We ran DFT-r2SCAN on the hexagonal ScInAl (11$\bar{2}$0) surface (P$\bar{6}$m2, No. 187) (9.3 Å thick film) (remark: doubtful) and found that its density of states within about 0.2 eV of the Fermi energy is 0.574 states/eV per atom.
We ran rMS-RPBEl on the orthorhombic Mg$_{5}$Rh$_{6}$Sn (0 1 0) surface (Cmmm, No. 65) (19.7 Å thick film) and found that its vacuum work function is 4.19 eV.
When a substitutional Co impurity at the Cu site (site 2 of 2) in hexagonal Y$_{2}$Cu$_{2}$Te (P$\bar{6}$m2, No. 187) (substituted fraction x = 1/12) is calculated with PBEsol+DMFT, the largest long-lived d-shell local moment in the paramagnetic state is 0.204 μB and the instantaneous d-shell moment (maximum over sites) is 1.451 μB.
We ran PBEsol+SOC on the cubic NpB$_{12}$ (0 0 1) surface (Fm$\bar{3}$m, No. 225) (7.4 Å thick film) (remark: doubtful) and found that its density of states within about 0.2 eV of the Fermi energy is 0.567 states/eV per atom, its largest local spin magnetic moment μ$_{spin}$ is 1.801 μB and its highest atom-resolved orbital moment m$_{L}$ in absolute value is 1.261 μB.
We ran PET-OMAD-S (machine-learned potential) on a neutral vacancy on the Mo sublattice (site 3 of 3) in tetragonal NbWMo$_{6}$ (P4/mmm, No. 123) (32-atom supercell, elemental reference states) and found that its energy of formation is 3.13 eV.
When a neutral Al antisite on the As site (next to 6 In) in trigonal In$_{2}$AlAs$_{3}$ (P$\bar{3}$m1, No. 164) (cell size N$_{atoms}$ = 24) is calculated with DFT-PBEsol, the mean outward relaxation of the nearest neighbours around the defect is 0.078 Å and the maximum host-atom displacement Δr$_{max}$ is 0.108 Å.
We ran HSE06+D3(BJ) on a substitutional As impurity at the Se site (site 1 of 2) in rhombohedral Mo$_{2}$S$_{3}$Se (R3m, No. 160) (substituted fraction x = 1/6) (remark: doubtful: it includes the strain energy of another functional's geometry) and found that its substitution energy E$_{sub}$ is 1.64 eV.
We ran DFT-r2SCAN on a neutral Ta antisite on the Se site (3-fold site) in monoclinic Ta$_{2}$SnSe$_{4}$ (Cm, No. 8) (35-atom supercell, elemental reference states) and found that its energy of formation is 3.53 eV.
When the tetragonal Cs$_{2}$OsO$_{2}$Cl$_{4}$ (1 0 0) surface (I4/mmm, No. 139) (3.6 Å thick film) is calculated with DFT-HSE06, the calculated minimum direct band gap is 3.521 eV.
When the tetragonal Fe$_{3}$Co$_{2}$Ni (1 1 0) surface (P4mm, No. 99) (3.5 Å thick film) is calculated with DFT-HSE06, the density of states within about 0.2 eV of the Fermi energy is 0.268 states/eV per atom, the spin polarisation near the Fermi level is -16.96 % and the largest local spin magnetic moment μ$_{spin}$ is 3.340 μB.
We ran M06-SX on Se substituting for O in TeO3 (R-3c) (1 in 24) and found that its calculated widest band gap in the vicinity of the Fermi level is 1.153 eV and its calculated highest occupied to lowest unoccupied eigenvalue gap is 1.028 eV. As measured, undoped TeO3 (R-3c) has an optical gap of 3.1 eV (at an unstated temperature, by diffuse reflectance).
When a neutral In interstitial in monoclinic SrAg$_{4}$In$_{8}$ (C2/m, No. 12) (cell size N$_{atoms}$ = 26) is calculated with DFT-r2SCAN, the density of states within about 0.4 eV of the Fermi energy is 0.328 states/eV per atom.
We ran HSE12 on SrHg3 (P63/mmc) and found that its density of states within about 0.4 eV of the Fermi energy is 0.419 states/eV per atom.
We ran PET-OMat-S (machine-learned potential) on the trigonal La$_{6}$RhCo$_{2}$ (11$\bar{2}$0) surface (P$\bar{3}$1m, No. 162) (7.0 Å thick film) and found that its surface energy is 0.66 J/m2.
When Ba2Sr2O3 (Cmm2) is calculated with SCAN (remark: doubtful: it includes the strain energy of another functional's geometry), the excess enthalpy over a mechanical mixture of P$\bar{4}$3m Ba$_{4}$O$_{3}$ and P$\bar{4}$3m Sr$_{4}$O$_{3}$ is 10.83 meV per atom.
When a neutral Pd antisite on the W site in tetragonal WPd$_{6}$Zn (P4/mmm, No. 123) (32-atom supercell, elemental reference states) is calculated with DFT-r2SCAN, the energy of formation is -0.18 eV.
We ran DFT-HSE06 on Al substituting for Ga in InGaWO6 (P-421m) (1 in 4) and found that its calculated widest band gap in the vicinity of the Fermi level is 3.052 eV and its calculated highest occupied to lowest unoccupied eigenvalue gap is 3.052 eV.
When a neutral Se antisite on the Al site in orthorhombic InAlSe$_{3}$ (Cmc2$_{1}$, No. 36) (cell size N$_{atoms}$ = 30) is calculated with r2SCAN+D3(BJ), the mean outward relaxation of the nearest neighbours around the defect is 0.172 Å and the maximum host-atom displacement Δr$_{max}$ is 0.585 Å.
We ran DFT-r2SCAN on the (10-10) surface of Ca3ZnAl3Sn2 (P-62m) (12.6 Å film) and found that its vacuum work function is 3.08 eV.
When hexagonal Hf$_{10}$In$_{3}$Sb$_{3}$ (P$\bar{6}$2m, No. 189) is calculated with r2SCAN+rVV10, the density of states within about 0.4 eV of the Fermi energy is 0.569 states/eV per atom.
When the (10-10) surface of MnFeSi (P-62m) (16.4 Å film) is calculated with DFT-HSE06 (remark: doubtful), the vacuum work function is 4.34 eV.
When SrMg2In9 (P4/mmm) is calculated with r2SCAN+D3(BJ)-ATM+SOC, the density of states within about 0.4 eV of the Fermi energy is 0.416 states/eV per atom.
When orthorhombic TbNiAl$_{2}$ (Cmcm, No. 63) is calculated with PBEsol+U+SOC, the density of states within about 0.2 eV of the Fermi energy is 0.497 states/eV per atom, the largest local spin magnetic moment μ$_{spin}$ is 5.931 μB and the highest atom-resolved orbital moment m$_{L}$ in absolute value is 1.349 μB.
We ran DFT-PBEsol on tetragonal Pt$_{2}$Pd (I4/mmm, No. 139) and found that its density of states within about 0.4 eV of the Fermi energy is 1.552 states/eV per atom.
We ran MACE-MPA-0 (machine-learned potential) on Ni5PdSi3 (Amm2) and found that its V/N is 11.6 Å^3/atom.
We ran DFT-PBEsol on the orthorhombic MoPt$_{2}$Si$_{2}$Ge (1 1 0) surface (Pmc2$_{1}$, No. 26) (9.8 Å thick film) and found that its density of states within about 0.2 eV of the Fermi energy is 0.387 states/eV per atom.
We ran DFT-r2SCAN on monoclinic Hf$_{5}$TeSe$_{7}$ (Cm, No. 8) and found that its E$_{form}$ is -1.40 eV per atom.
We ran DFT-HSE06 on the monoclinic Cu$_{2}$ZnSiO$_{4}$ (0 1 0) surface (C2/m, No. 12) (7.0 Å thick film) and found that its mean nearest-neighbor separation is 1.798 Å, its geometric slab thickness excluding atomic radii is 6.293 Å and its minimum interatomic distance is 1.596 Å.
When the tetragonal Hf$_{5}$NbFe$_{4}$ (1 0 1) surface (P4/mmm, No. 123) (12.2 Å thick film) is calculated with DFT-HSE06 (remark: doubtful: it includes the strain energy of another functional's geometry), the surface energy is 2.92 J/m2.
When tetragonal Y$_{2}$Pt$_{2}$Sn (P4/mbm, No. 127) is calculated with DFT-r2SCAN, the E$_{form}$ is -1.23 eV per atom.
We ran DFT-HSE06 on monoclinic W$_{2}$Mo (C2/m, No. 12) and found that its density of states within about 0.4 eV of the Fermi energy is 0.349 states/eV per atom.
When a substitutional As impurity at the O site (site 2 of 3) in Ruddlesden–Popper Sr$_{3}$Ti$_{2}$O$_{7}$ (substituted fraction x = 1/14) is calculated with DFT-r2SCAN, the unit cell dimension a is 3.893 Å, the lattice constant c is 24.74 Å, the average distance from the dopant site to its nearest neighbor is 3.111 Å and the relative variation of the volume per atom is 20.46 %.